Computed values

Formula & Symmetry & System & Theory & V/N [Å³/atom] & measured \\
\hline
Al2InGa2As5 & Cm & +2.4% biaxial strain in the (010) plane & GGA-PBEsol & 24.6 & - \\
NaCl-type ZnTe & - & - & MS2 & 22.4 & ZnTe (F-43m): volume 28.08 Å³/atom (diffraction) \\
Sc2ZrIn & No. 47 & - & GGA-PBEsol & 22.1 & - \\
MgAgPdZn & F-43m & - & r2SCAN-L & 15.8 & - \\
L12 PtCu3 & - & +2% uniaxial strain along [110] & GGA-PBEsol & 12.4 & - \\
SnGe4C & No. 119 & at 1 GPa & GGA-PBEsol & 20.2 & - \\
Sr2PtPd3 & R-3m & +1.6% biaxial strain in the (10-10) plane & GGA-PBEsol & 19.9 & - \\
ordered ZnS0.75Te0.25 & No. 121 & - & r²SCAN & 21.6 & - \\
CdZn5S4Se2 & P3m1 & at 2 GPa & PET-OMat-S (machine-learned potential) & 21.6 & - \\
Zr5W & C2/m & - & GGA-PBEsol & 20.9 & - \\
AlGa3N3P & Cm & - & SevenNet-0 (machine-learned potential) & 13.6 & - \\
V2CuSi & No. 123 & - & AM05 & 12.2 & - \\
Ti3Rh3Ni2B & No. 189 & - & HSE & 12.5 & - \\
La2GaSi2 & No. 127 & - & PET-OMat-S (machine-learned potential) & 24.3 & - \\
ZrAuCl6 & No. 2 & -1% biaxial strain in the (010) plane & HSE06+D3(BJ) & 24.3 & - \\
Cu8Se3O & No. 216 & - & r2SCAN0 & 20.7 & - \\
MoSTe & Cm & +1.5% uniaxial strain along [010] & r2SCAN+D3(BJ) & 22.2 & - \\
RbSbO2 & No. 15 & - & r2SCAN+D4 & 20.6 & - \\
MgGa & No. 187 & - & vdW-DF3-opt1 & 19.2 & MgGa (I41/a): volume 19.16 Å³/atom (diffraction) \\
ordered HgBr1.5I0.5 & No. 8 & at 2 GPa & BEEF-vdW & 33.4 & - \\
TiWSi & No. 62 & - & PET-OMat-S (machine-learned potential) & 15.3 & - \\
Ag2MnSiS3Se & No. 8 & - & MACE-MPA-0 (machine-learned potential) & 22.6 & - \\
MoAl2 & No. 65 & - & DFT-LDA & 14.6 & - \\
ordered Zn0.5Cd0.5CN2 & No. 10 & - & r²SCAN & 11.9 & - \\
KNa2Ag3SbP & No. 160 & - & HISS & 25.9 & - \\
Si5Ge3 & P1 & - & HSE & 19.1 & - \\
Ga2Te5 & No. 87 & - & PBEsol+D3(BJ)-ATM & 28.1 & - \\
Ta3Nb3As3Sb2P & No. 5 & -0.75% biaxial strain in the (001) plane & GGA-PBEsol & 17.8 & - \\
Sr3Sc2O7 & No. 139 & - & MACE-MPA-0 (machine-learned potential) & 14.8 & - \\
BaInSiF & No. 129 & - & PET-MAD-S 1.6 (machine-learned potential) & 24.0 & - \\
Mn2IrB2 & No. 65 & - & GGA-PBEsol & 9.3 & - \\
LaGe5 & Immm & +1.5% biaxial strain in the (100) plane & r²SCAN & 21.6 & - \\